Calculated properties

GGA-PBEsol run on NbP (No. 187), using the MoP cell parameters (remark: without LO-TO splitting) finished: highest-frequency Γ mode without LO–TO splitting = 430 cm^-1; vs expt.: unstrained NbP (I41md): highest zone-centre phonon 391 cm⁻¹ (single crystal, Raman at room temperature)
PET-OMAD-S (machine-learned potential) run on Ge3Si (P-3m1) (remark: without LO-TO splitting) finished: highest-frequency Γ mode without LO–TO splitting = 386 cm^-1
GGA-PBEsol run on K₂GaBO₄ (No. 216), at 2.5 GPa (remark: without LO-TO splitting) finished: highest-frequency Γ mode without LO–TO splitting = 1051 cm^-1
GGA-PBEsol run on rock-salt ZrN (remark: without LO-TO splitting) finished: highest-frequency Γ mode without LO–TO splitting = 501 cm^-1
PBE+D3(BJ) run on InAlAsSb (R3m), -1.5% uniaxial strain along [0001] (remark: without LO-TO splitting) finished: highest-frequency Γ mode without LO–TO splitting = 357 cm^-1
GGA-PBEsol run on GeSiO₄ (No. 3), using the SnSiO₄ cell parameters (remark: without LO-TO splitting) finished: highest-frequency Γ mode without LO–TO splitting = 1072 cm^-1
PBE+D3(BJ) run on HfS₂ (No. 164), using the HfSe₂ cell parameters (remark: without LO-TO splitting) finished: highest-frequency Γ mode without LO–TO splitting = 308 cm^-1; vs expt.: unstrained HfS2 (1T, P-3m1): highest zone-centre phonon 340.2 cm⁻¹ (300 K, Raman scattering)
GGA-PBEsol run on LaYAl₂O₆ (No. 155), +3.6% strain along the [112̄0] axis, no transverse cell relaxation (remark: without LO-TO splitting) finished: highest-frequency Γ mode without LO–TO splitting = 714 cm^-1
SevenNet-l3i5 (machine-learned potential) run on RuCoAl₂ (No. 123), biaxially strained by -0.8% in the (001) plane (remark: without LO-TO splitting) finished: highest-frequency Γ mode without LO–TO splitting = 345 cm^-1
r²SCAN run on LaZn (No. 221) (remark: without LO-TO splitting) finished: highest-frequency Γ mode without LO–TO splitting = 116 cm^-1
DFT-LDA run on In₃PAs₂ (No. 44) (remark: without LO-TO splitting) finished: highest-frequency Γ mode without LO–TO splitting = 316 cm^-1
GFN1-xTB (tight binding) run on C (No. 166), biaxially strained by -1% in the (0001) plane (remark: without LO-TO splitting) finished: highest-frequency Γ mode without LO–TO splitting = 1565 cm^-1; vs expt.: unstrained C (diamond, Fd-3m): highest zone-centre phonon 1332 cm⁻¹ (single crystal, Raman)
GFN1-xTB (tight binding) run on SnSiGe₂ (No. 156), biaxially strained by +1% in the (0001) plane (remark: without LO-TO splitting) finished: highest-frequency Γ mode without LO–TO splitting = 298 cm^-1
PET-OMat-S (machine-learned potential) run on ZrNb2MoN4 (P2/m) (remark: without LO-TO splitting) finished: highest-frequency Γ mode without LO–TO splitting = 533 cm^-1
SevenNet-l3i5 (machine-learned potential) run on ScBi₂AlO₆ (No. 146) (remark: without LO-TO splitting) finished: highest-frequency Γ mode without LO–TO splitting = 578 cm^-1
GGA-PBEsol run on Ta₂AsP (No. 187), [112̄0] axis strained uniaxially by +2% (remark: without LO-TO splitting) finished: highest-frequency Γ mode without LO–TO splitting = 377 cm^-1
GGA-PBE run on NbTe₂, two-dimensional (2D) nanosheet (remark: without LO-TO splitting) finished: highest-frequency Γ mode without LO–TO splitting = 242 cm^-1
MACE-MPA-0 (machine-learned potential) run on TaNbP2 (Imm2), -1% uniaxial strain along [100] (remark: without LO-TO splitting) finished: highest-frequency Γ mode without LO–TO splitting = 311 cm^-1
rigid-ion Morse (force field) run on Sr₇CaSn₈O₂₄ (No. 221) (remark: without LO-TO splitting) finished: highest-frequency Γ mode without LO–TO splitting = 890 cm^-1
MACE-MPA-0 (machine-learned potential) run on Hf₂ZrNbO₈ (No. 21) (remark: without LO-TO splitting) finished: highest-frequency Γ mode without LO–TO splitting = 637 cm^-1
GGA-PBEsol run on calcite-type ZnCO₃, [0001] axis strained uniaxially by -3.6% (remark: without LO-TO splitting) finished: highest-frequency Γ mode without LO–TO splitting = 1412 cm^-1; vs expt.: unstrained ZnCO3 (R-3c): highest zone-centre phonon 1408 cm⁻¹ (powder, Raman)
AM05 run on rock-salt CdS (remark: without LO-TO splitting) finished: highest-frequency Γ mode without LO–TO splitting = 135 cm^-1; vs expt.: CdS (F-43m): highest zone-centre phonon 246 cm⁻¹ (film, 4.1 nm, 100 K, in situ resonant Raman)
PET-MAD-S 1.6 (machine-learned potential) run on ZrTa₄W₃C₈ (No. 160) (remark: without LO-TO splitting) finished: highest-frequency Γ mode without LO–TO splitting = 671 cm^-1
DFT-LDA run on A15 Nb₃Sb, biaxially strained by -2.4% in the (001) plane (remark: without LO-TO splitting) finished: highest-frequency Γ mode without LO–TO splitting = 271 cm^-1; vs expt.: unstrained Nb3Sb (Pm-3n): highest zone-centre phonon 264.6 cm⁻¹ (single crystal, 33 K, Raman scattering)